compound  space group  case  functional  remark  result  experiment
tetragonal NbCoSi  P4/nmm, No. 129  substitutional In on the Si site, 1 in 8  GGA-PBEsol  -  density of states within about 0.4 eV of the Fermi level 0.542 states/eV per atom  -
cubic perovskite strontium titanium trioxide  -  substitutional Ce on the Sr site, 12.5% Ce  RS-DDH  doubtful: the moment doesn't fit the electron count, so bands are partly filled on this k-mesh  computed widest gap near the Fermi level 1.895 eV; computed gap between filled and empty levels 0.000 eV; net spin moment of the cell 1.25 μB; largest spin moment on one atom 0.965 μB  undoped SrTiO3 (Pm-3m): band gap 3.2 eV (powder, photoelectrochemical photocurrent spectrum)
tetragonal MoRu2Ni  P4/mmm, No. 123  substitutional Pd on the Ni site, 1 in 8  HSE  -  density of states within about 0.4 eV of the Fermi level 0.472 states/eV per atom  -
tetragonal Ti3Ru2  P4/mmm, No. 123  -  HSEsol  -  density of states within about 0.2 eV of the Fermi level 0.390 states/eV per atom  -
YPdAs  Pnma  (100) surface, 3.5 Å film  HSE  -  electron affinity 2.1 eV  -
LaNi4Si2  I4/mcm  (101) surface, 12.8 Å film  r²SCAN  -  density of states within about 0.2 eV of the Fermi level 0.633 states/eV per atom  -
YPdGe2  P21/m  (110) surface, 8.6 Å film  optPBE-vdW  -  density of states within about 0.2 eV of the Fermi level 0.486 states/eV per atom  -
monoclinic ZrCo3Si2  C2/m, No. 12  -  HSE  -  density of states within about 0.4 eV of the Fermi level 0.369 states/eV per atom  -